Task: estimate the DFT-r2SCAN result for Ag8SiS6 [Pna21] (remark: it relaxed far from the starting structure).
Answer: enthalpy of formation -0.29 eV/atom

Task: estimate the optB88-vdW result for vysotskite (palladium(II) sulfide).
Answer: enthalpy of formation -0.42 eV/atom
As measured, it has a formation enthalpy of -77 kJ/mol, or -0.399 eV/atom (tetragonal).

Q: What does vdW-DF-cx give for Ni3S2 [R32]?
A: The enthalpy of formation is -0.43 eV/atom.
Measurements on it find a formation enthalpy of -216.31 kJ/mol (298 K).

Q: What does AM05 give for antifluorite diberyllium boride [Fm-3m]?
A: The enthalpy of formation is 0.08 eV/atom.
Experimentally, Be2B (Fm-3m) has a formation enthalpy of -16.7 kcal/mol, or -0.241 eV/atom (298 K).

Q: What does vdW-DF2 give for L21 AlHfNi2?
A: The enthalpy of formation is -0.63 eV/atom.
In experiments on it, the formation enthalpy is -232.8 kJ/mol (high-temperature direct synthesis calorimetry).

Q: What does revPBE give for Ta3N5 (tantalum(V) nitride) [Cmcm]?
A: The enthalpy of formation is -0.90 eV/atom.
In experiments on it, the formation enthalpy is -849.8 kJ/mol (powder, high-temperature oxide melt drop solution calorimetry).

Q: What does revPBE+D3 give for LiMnPO4 (LMP) [Pnma] (remark: D3 may have made this false)?
A: The enthalpy of formation is -2.14 eV/atom.

Task: estimate the RPA result for AlB2-type scandium diboride (at the r2SCAN geometry).
Answer: enthalpy of formation -0.88 eV/atom
Experimentally, it has a formation enthalpy of -307 kJ/mol (298 K, solute-solvent drop calorimetry).

Q: What does vdW-DF-cx give for chalcopyrite copper iron sulfide?
A: The enthalpy of formation is -0.38 eV/atom.
Experiment gives CuFeS2 (I-42d) a formation enthalpy of -190.4 kJ/mol (tetragonal, 298 K).

Task: estimate the BEEF-vdW result for Ru2VSi [Fm-3m].
Answer: enthalpy of formation -0.56 eV/atom

Task: estimate the DFT-HSE06 result for InCsCl3 [I4/m].
Answer: enthalpy of formation -1.58 eV/atom

Q: What does revTPSS give for D022 tantalum trialuminide [I4/mmm]?
A: The enthalpy of formation is -0.32 eV/atom.
In experiments on TaAl3 (I4/mmm), the formation enthalpy is -26.1 kcal/mol (298 K).

Task: estimate the r2SCAN+D3 result for BiTeCl (bismuth telluride chloride) [P6_3mc].
Answer: enthalpy of formation -0.71 eV/atom
As measured, it has a formation enthalpy of -165 kJ/mol (give or take 0.023, at 298 K, from vapour pressures).

Q: What does HSE06+D3 give for NdB4 (neodymium tetraboride) [P4/mbm]?
A: The enthalpy of formation is -0.68 eV/atom.
In the lab, it shows a formation enthalpy of -266 kJ/mol, or -0.552 eV per atom (give or take 0.016, at 298 K).

Task: estimate the rVV10 result for NaAl11O17 (sodium beta-alumina) [P6_3/mmc].
Answer: enthalpy of formation -3.12 eV/atom

Q: What does DFT-r2SCAN give for Nb2Rb3AsSe11 [Cc]?
A: The enthalpy of formation is -0.88 eV/atom.

Q: What does B3LYP give for BaCuSF [P4/nmm]?
A: The enthalpy of formation is -2.31 eV/atom.

Task: estimate the vdW-DF-cx result for LiGaS2 (lithium gallium sulfide) [Pna2_1].
Answer: enthalpy of formation -1.05 eV/atom

Q: What does DFT (LDA) give for α-selenium(IV) oxide?
A: The enthalpy of formation is -0.95 eV/atom.
When it is measured, the formation enthalpy is -230 kJ/mol, or -0.795 eV/atom (298 K).

Task: estimate the DFT (LDA) result for wolframite-type manganese molybdate.
Answer: enthalpy of formation -2.14 eV/atom
Measurements on MnMoO4 (C2/m) find a formation enthalpy of -284.8 kcal/mol (298 K, solution calorimetry).

Q: What does DFT-HSE06 give for antifluorite sodium selenide?
A: The enthalpy of formation is -1.18 eV/atom.
In the lab, Na2Se (Fm-3m) shows a formation enthalpy of -342 kJ/mol (298 K, thermochemical tables).

Task: estimate the RPBE result for cubic perovskite BZO.
Answer: enthalpy of formation -3.10 eV/atom
Experimentally, BaZrO3 (Pm-3m) has a formation enthalpy of -1780 kJ/mol (cubic perovskite, powder, 298.15 K, emf third-law analysis combined with binary oxide data).

Task: estimate the rev-vdW-DF2 result for orthopyroxene manganese metagermanate.
Answer: enthalpy of formation -1.64 eV/atom

Q: What does r2SCAN0 give for CsGeB3O7 [Pna2_1]?
A: The enthalpy of formation is -2.45 eV/atom.

Task: estimate the B3LYP result for RbFeMo2O8 [P-3m1].
Answer: enthalpy of formation -2.17 eV/atom

Task: estimate the r2SCAN0 result for ZnSeO3 [Pbca].
Answer: enthalpy of formation -1.22 eV/atom
In experiments on ZnSeO3 (phase not stated), the formation enthalpy is -155.9 kcal/mol (298 K).

Q: What does LAK give for L12 AuCu3 [Pm-3m]?
A: The enthalpy of formation is -0.03 eV/atom.
Experimentally, it has a formation enthalpy of -28.45 kJ/mol (quoted from Orr).

Q: What does SCAN give for BaMnF4 [Cmc21]?
A: The enthalpy of formation is -3.54 eV/atom.

Task: estimate the BEEF-vdW result for ZnWO4 (zinc tungstate) [P2/c].
Answer: enthalpy of formation -1.94 eV/atom
Experimentally, ZnWO4 (P2/c) has a formation enthalpy of -1273.8 kJ/mol (monoclinic, 298 K).

Task: estimate the DFT (LDA) result for Y-211 (Y211).
Answer: enthalpy of formation -3.05 eV/atom
Measurements on it find a formation enthalpy of -2656 kJ/mol (orthorhombic Pnma, 298 K, dissolution calorimetry).

Task: estimate the DFT-PBEsol result for CsCl-type thallium(I) chloride.
Answer: enthalpy of formation -0.97 eV/atom
In the lab, it shows a formation enthalpy of -204 kJ/mol (CsCl type).

Q: What does optB86b-vdW give for sylvanite (AuAgTe4)?
A: The enthalpy of formation is -0.05 eV/atom.